Compound & Space group & Case & Functional & Remark & Result & experimental value \\
\hline
ordered Hf$_{0.25}$Zr$_{0.75}$S$_{2}$ & #115 & - & vdW-DF-cx & doubtful: it includes the strain energy of another functional's geometry & formation energy -1.61 eV/atom & - \\
Sn$_{5}$S$_{2}$Se$_{2}$Te & #44 & -0.75% equibiaxial strain in (010) & GGA-PBEsol & - & volume 25.9 Å³/atom & - \\
TaSiC$_{2}$ & #186 & - & PET-OMAD-S (machine-learned potential) & - & volume 12.2 Å³/atom & - \\
ordered Sn$_{0.5}$Ge$_{0.5}$Se & - & two-dimensional (2D) nanosheet & rev-vdW-DF2 & doubtful & electron affinity 3.88 eV & - \\
BaCd$_{2}$CTe & #156 & - & HSEsol & - & calculated band gap 0.52 eV & - \\
CaPbHfTiO$_{6}$ & #113 & - & GGA-PBE & - & hole mass (harmonic mean over directions) 1.474 m_e; energy relative to the I-4 order 0.954 meV/atom & - \\
ordered Sn$_{0.25}$Ge$_{0.125}$Si$_{0.625}$ & #8 & - & GGA-PBE & - & lowest optical phonon at the zone centre (negative if imaginary) 64.89 cm⁻¹ & - \\
BiSbGa$_{2}$Te$_{6}$ & - & two-dimensional (2D) nanosheet, +3% in-plane biaxial strain & MACE-MPA-0 (machine-learned potential) & - & energy relative to the unstrained cell 9.434 meV/atom; mean in-plane stress, positive in tension 1.509 N/m & - \\
Bi3AsSe6 & - & sheet, +2.4% uniaxial strain along a shortest lattice vector & r²SCAN & doubtful & electron affinity 5.32 eV & - \\
lead monoxide (PbO) & #31 & using the SnO cell parameters & r²SCAN0 & - & calculated smallest direct gap 3.406 eV & unstrained PbO (P4/nmm): smallest direct gap 2.84 eV (300 K, optical absorption) \\
MoSTe & #160 & -1.5% equibiaxial strain in (0001) & GW (G0W0 from PBE) & - & calculated band gap 0.71 eV & - \\
W$_{2}$MoS$_{9}$ & #65 & - & GGA-PBEsol & - & volume 27.3 Å³/atom & - \\
Fe2CoNi & P4/mmm & -2.25% biaxial strain in the (001) plane & GGA-PBE & - & density of states within about 0.2 eV of the Fermi level 1.247 states/eV per atom; mean Fermi velocity 2.379 10⁵ m/s; spin polarisation near the Fermi level -74.84 %; largest spin moment on one atom 2.763 μB; energy relative to the unstrained cell 2.454 meV/atom; mean in-plane stress, positive in tension -1.494 GPa & - \\
HfMo$_{2}$IrO$_{8}$ & #12 & - & GGA-PBE & doubtful & largest spin moment on one atom 0.808 μB & - \\
tantala (Ta$_{2}$O$_{5}$) & #139 & - & RPBE & - & volume 19.4 Å³/atom & Ta2O5 (Pmmm): volume 12.73 Å³/atom (diffraction) \\
HfTaC2 & C2/m & C2/m order & GGA-PBEsol & - & calculated band gap 0.00 eV & - \\
Cd$_{3}$Be$_{3}$SSe$_{5}$ & #156 & -3% equibiaxial strain in (0001) & r²SCAN & - & calculated band gap 1.01 eV & - \\
SrBaNb$_{2}$O$_{6}$ & #123 & - & RPBE & - & density of states within about 0.2 eV of the Fermi level 0.246 states/eV per atom & - \\
Ga$_{3}$P$_{2}$As & #156 & - & optB86b-vdW & - & calculated smallest direct gap 1.152 eV & - \\
Na2CaOF2 & P4/mmm & -0.5% uniaxial strain along [001] & revPBE+D3(BJ) & - & volume 16.9 Å³/atom & - \\
Fe2PtNi & P3m1 & - & SevenNet-0 (machine-learned potential) & - & volume 12.3 Å³/atom & - \\
VMn3O8 & R-3m & +1.5% uniaxial strain along [11-20] & DFT-LDA & - & calculated band gap 0.00 eV & - \\
Sr$_{2}$PbTiO$_{6}$ & #99 & - & SevenNet-0 (machine-learned potential) & doubtful: it relaxed to a cell whose proportions differ from the given one's by over 8%; without LO-TO splitting & highest zone-center phonon frequency 822 cm-1 & - \\
WCo3 & P63/mmc & on the lattice of WRu3 & PW91 & - & net magnetic moment 0.36 μB/atom & - \\
GaB$_{2}$P$_{3}$ & #156 & - & PET-MAD-S 1.6 (machine-learned potential) & - & bulk modulus 126 GPa & - \\
ThFe$_{2}$ & #227 & treated as non-magnetic & GGA-PBEsol & - & volume 15.2 Å³/atom & ThFe2 (I4/mmm): volume 26.69 Å³/atom (diffraction) \\
HfVWC$_{2}$ & #160 & - & PET-OMAD-S (machine-learned potential) & - & lowest optical phonon at the zone centre (negative if imaginary) 89.55 cm⁻¹ & - \\
Ag$_{2}$Cu$_{3}$NiSn$_{2}$ & #38 & - & GGA-PBEsol & - & volume 15.1 Å³/atom & - \\
Ge$_{2}$V$_{2}$Te$_{5}$ & #164 & - & rev-vdW-DF2 & - & density of states within about 0.2 eV of the Fermi level 0.846 states/eV per atom; spin polarisation near the Fermi level 95.22 %; largest spin moment on one atom 2.043 μB & - \\
TiSi$_{2}$C$_{3}$ & #156 & -4.5% biaxial strain parallel to (0001), zero out-of-plane strain & GGA-PBEsol & - & mean distance to the nearest neighbour 1.855 Å; shortest distance from C to its first shell of neighbours 1.834 Å; longest distance from C to its first shell of neighbours 2.034 Å & - \\
ScFeGa & #38 & - & GGA-PBE & - & volume 15.7 Å³/atom & - \\
ordered Sc$_{0.5}$Al$_{0.5}$N & #8 & using the ScGaN$_{2}$ cell parameters & DFT-LDA & - & mean electron effective mass 0.84 m_e & - \\